compound, symmetry, functional, result, observed
K2NiF4-type SrLaCoO₄, "I4mm, no. 107", DFT-r2SCAN, magnetic moment per atom 0.00 Bohr magnetons per atom, -
BaCu2O3, Cmmm, DFT-r2SCAN, magnetic moment per atom 0.00 Bohr magnetons per atom, -
ReFeSi, "Cmcm, no. 63", DFT-r2SCAN, B0 283 GPa, -
CoRuP, "Pnma, no. 62", r2SCAN+rVV10, highest magnetic moment on any atom 1.76 μB; magnetisation μ0M 0.61 T; absolute spin polarisation at the Fermi level 48 %; E(lowest non-FM order) − E(FM) 59 meV per magnetic atom, -
Fe3C, P6322, DFT-r2SCAN, highest magnetic moment on any atom 2.31 μB; magnetisation μ0M 2.00 T; absolute spin polarisation at the Fermi level 45 %; E(lowest non-FM order) − E(FM) 27 meV per magnetic atom, Fe3C (Pnma): saturation magnetisation 1.495 T
CsBCl₄, "F4̄3m, no. 216", DFT-PBE, theoretical E_gap 5.17 eV, -
CaCu5-type ThNi₅, -, DFT-r2SCAN, mean atomic volume 13.7 Å³/atom, volume 13.96 Å³/atom (diffraction)
BeZnB4C4, Pm, DFT-r2SCAN, theoretical E_gap 0.47 eV, -